Simulation summary

crystal; symmetry; system; functional; remark; result; measured
ReB3; #166; -; PET-OMat-S (machine-learned potential); -; E_form -0.06 eV atom⁻¹; -
Al6PAs5; #146; -; DFT (r2SCAN); -; "direction-averaged hole mass mh (harmonic mean) 0.358 m0; median optical transition energy E_med 4.949 eV"; -
Pb2ScBiO6; Fm-3m; on the lattice of Pb2ScNbO6; hybrid DFT (HSE06); -; "calculated Eg (direct) 3.723 eV; direction-averaged hole mass mh (harmonic mean) 0.592 m0"; -
Ga4Al3P6As; #160; -1% isotropic strain within the (10-10) plane; DFT (r2SCAN); -; "c 65.89 angstrom; density ρ 3.611 g/cm^3; mean NN distance 2.352 angstrom; shortest As–neighbor distance in the first coordination shell 2.395 angstrom; d_max from As to its first coordination shell 2.431 angstrom; strain along the (10-10) plane normal 0.603 %"; -
Zr3HfCN3; P4/mmm; -; vdW-DF2; -; mean atomic volume 13.0 Å^3/atom; -
La2Cu3Al4Ge; P-4m2; -; hybrid DFT (HSE06); -; calculated energy band gap 0.00 eV; -
Li7Au2; #162; -; rMS-RPBEl; doubtful: it includes the strain energy of another functional's geometry; E_form -0.26 eV atom⁻¹; -
CsPdBr3; P63/mmc; -; MACE-MPA-0 (machine-learned potential); -; E_form -1.04 eV atom⁻¹; -
Ca2SnGeO6; I4/m; -; GW (G0W0 from PBEsol); -; "strong-absorption onset (α = 10 μm⁻¹) 5.132 eV; spectral reflectance at 589 nm 9.805 %; n at 589 nm 1.912; extinction coefficient κ (λ = 589 nm) 0.000; n at 193 nm 2.136; extinction coefficient κ (λ = 193 nm) 0.282"; -
MgSrO4; #12; pressurized to 12 GPa; DFT (PBEsol); doubtful; direction-averaged hole mass mh (harmonic mean) 1.222 m0; -
Nb4VRh5; #123; -1.5% isotropic strain within the (001) plane; DFT (PBEsol); -; "density of states within about 0.2 eV of the Fermi energy 0.896 states/eV per atom; mean in-plane stress σ∥ (positive = tensile) -6.005 GPa"; -
W4BC; P2/c; -1.5% biaxial strain in the (100) plane; OFR2; -; density of states within about 0.4 eV of the Fermi energy 0.440 states/eV per atom; -
PbSnS2; Amm2; -; rSCAN; -; calculated energy band gap 0.76 eV; PbSnS2 (Pnma): optical gap = 1.05 eV
LaTlInAsSe4; #10; -; DFT (PBEsol); -; mean atomic volume 27.6 Å^3/atom; -
W2Fe3As; #194; -; GAM; -; calculated energy band gap 0.00 eV; -
Mn2Fe3Pd2Ni3; #123; -; DFT (PBEsol); -; "density ρ 9.119 g/cm^3; mean NN distance 2.514 angstrom; unit-cell parameter a 2.630 angstrom; c 17.54 angstrom; Pd-site bond length averaged over the 12 nearest neighbours 2.654 angstrom"; -
Cu6MnO8; #225; -; DFT (PBEsol); -; "density ρ 6.526 g/cm^3; mean NN distance 1.994 angstrom; unit-cell parameter a 8.312 angstrom; Cu-site bond length averaged over the 6 nearest neighbours 2.083 angstrom"; -
C10H6B2F4N4; #12; pressurized to 6 GPa; r²SCAN+D3(BJ); -; "unit-cell parameter a 10.44 angstrom; b-axis length 8.867 angstrom; c 4.923 angstrom; density ρ 2.115 g/cm^3; mean NN distance 1.215 angstrom; shortest H–neighbor distance in the first coordination shell 1.058 angstrom"; C10H6B2F4N4 (C2/m): a = 10.974, b = 9.604, c = 5.526 Å (295 K, X-ray diffraction, on the paper's own axes)
Sc3RuIr2Al3; #189; -; DFT (PBEsol); doubtful; density of states within about 0.2 eV of the Fermi energy 0.777 states/eV per atom; -
Pt2AgAuGa4; #6; +1% isotropic strain within the (010) plane; DFT (r2SCAN); -; "unit-cell parameter a 5.918 angstrom; b-axis length 3.461 angstrom; c 6.567 angstrom; density ρ 12.02 g/cm^3; mean NN distance 2.539 angstrom; shortest Pt–neighbor distance in the first coordination shell 2.485 angstrom"; -
SnGeSi8; #44; -; hybrid DFT (HSE06); -; calculated energy band gap 0.82 eV; -
HfTiPt3Ni3; Fmmm; -; v2-sregTM; -; density of states within about 0.4 eV of the Fermi energy 0.509 states/eV per atom; -
Ti2Ge2Te7; #12; -; DFT (r2SCAN); doubtful: it includes the strain energy of another functional's geometry; E_form -0.26 eV atom⁻¹; -
Sn9Si7; #156; -1.5% isotropic strain within the (0001) plane; hybrid DFT (HSE06); -; density of states within about 0.4 eV of the Fermi energy 0.121 states/eV per atom; -